Calculated properties

DFT-LDA gives a neutral Mg-on-Si antisite in MgAl<sub>2</sub>SiO<sub>6</sub> (P-3m1, trigonal) (40 atoms per supercell) (remark: doubtful: the moment doesn't fit the electron count, so bands are partly filled on this k-mesh) a net spin moment of the cell of 1.351 μB and a largest spin moment on one atom of 0.173 μB. r2SCAN meta-GGA gives GeSiO<sub>4</sub> (C222<sub>1</sub>, orthorhombic) a formation energy of -2.40 eV/atom. PET-MAD-S 1.6 (machine-learned potential) predicts that Sb substituting for Sn in SnPtS2Se2 (Pm) (1 in 4) (remark: doubtful: it includes the strain energy of another functional's geometry) has a substitution energy of 0.97 eV. r2SCAN meta-GGA predicts that LaRhAs (I4<sub>1</sub>md, tetragonal) has a lattice constant a of 4.199 Å and a lattice constant c of 14.98 Å. When it is measured, a = 4.187, c = 14.95 Å (diffraction). PBE+D3(BJ) predicts that a neutral native W interstitial in W<sub>4</sub>S<sub>5</sub>Se<sub>3</sub> (Pm, monoclinic) (24 atoms per supercell) has a calculated gap between filled and empty levels of 0.000 eV. WC predicts that TiSi (Cmmm, orthorhombic) has a density of states within about 0.2 eV of the Fermi level of 0.587 states/eV per atom and a mean Fermi velocity of 4.357 10⁵ m/s. DFT (PBE) gives Al<sub>3</sub>Ga<sub>2</sub>P<sub>4</sub>Sb (Cm, monoclinic) a volume of 22.5 Å³/atom. PET-OMat-S (machine-learned potential) gives a (100)-oriented Ga<sub>2</sub>AlPAs<sub>2</sub> surface (I-4m2, tetragonal) (4.0 Å thin film) a surface energy of 0.53 J/m2.